Calculated properties

Formula; Space group; System; Theory; Remark; Highest optical phonon frequency at Γ [cm-1]; measured
Ba2 O5 Sc2; #12; -; SevenNet-l3i5 (machine-learned potential); without LO-TO splitting; 591; -
Au1 Ca1 Ge1 Zn2; #107; -; hybrid DFT (HSE06); without LO-TO splitting; 217; -
Rb3LaCl6; R-3; -; DFT (r2SCAN); without LO-TO splitting; 249; -
Ge1 Lu2 Mg1 O6; #146; -; DFT (r2SCAN); without LO-TO splitting; 688; -
ordered Mg0.75Hg0.25Se; #166; -; MACE-MPA-0 (machine-learned potential); without LO-TO splitting; 307; -
Al3 Au1 Sr1; #107; -; DFT (PBEsol); without LO-TO splitting; 318; -
Pd7 V1; #139; under uniaxial strain of +2% in the [110] direction, other dimensions fixed; MEAM (force field); without LO-TO splitting; 240; -
Ca1 Mn1 P2 Rh1; #119; -; DFT (PBEsol); without LO-TO splitting; 396; -
GaAl3P2Bi2; R3m; -; SevenNet-0 (machine-learned potential); without LO-TO splitting; 427; -
Mg1 Se5 Sn4; #166; +0.5% (0001) biaxial strain; PET-OMat-S (machine-learned potential); without LO-TO splitting; 226; -
B3 AlP; -; uniaxially strained by +1% along [110]; DFT (PBEsol); without LO-TO splitting; 434; unstrained AlP (sphalerite, F-43m): zone-centre TO phonon = 439 cm⁻¹ (298 K)
As1 Ni5; #65; -; MACE-MPA-0 (machine-learned potential); without LO-TO splitting; 246; -
Ni2 O6 Sb1 Sc1; #146; -; PET-OMat-S (machine-learned potential); "not the ground state; without LO-TO splitting"; 679; highest zone-centre phonon = 723 cm⁻¹ (polycrystal, unpolarised Raman)
Hf2 Mg1 N1; #63; using the Hf2ZnN cell parameters; DFT (PBEsol); without LO-TO splitting; 602; -
Lu1 O4 Ta1; #63; -; SevenNet-0 (machine-learned potential); without LO-TO splitting; 888; -
Ag2 Cd1 Se2 Te2 Zr1; #42; -; PET-OMAD-S (machine-learned potential); without LO-TO splitting; 260; -
C5 Hf1 Si2 W2; #156; -; PET-MAD-S 1.6 (machine-learned potential); without LO-TO splitting; 835; -
Au2 Cu1 Fe1; #123; -; PET-OMat-S (machine-learned potential); without LO-TO splitting; 204; -
B1 Co1; #63; +3.38% shear deformation between [010] and [100]; MACE-MPA-0 (machine-learned potential); without LO-TO splitting; 669; -
Cu2ZnSiS4; Pmn21; at 5 GPa; DFT (PBEsol); without LO-TO splitting; 541; -
MgCd2S3; P-3m1; -; DFT (r2SCAN); without LO-TO splitting; 323; -
Sc2AuO2; I4/mmm; -; MACE-MPA-0 (machine-learned potential); "doubtful: it relaxed to a cell whose proportions differ from the given one's by over 8%; without LO-TO splitting"; 497; -
Mo3 N1; #182; -; DFT (r2SCAN); without LO-TO splitting; 593; -
As4 Ca3 Cd2 Cu2; #164; -; PET-MAD-S 1.6+D3(BJ) (machine-learned potential); without LO-TO splitting; 234; -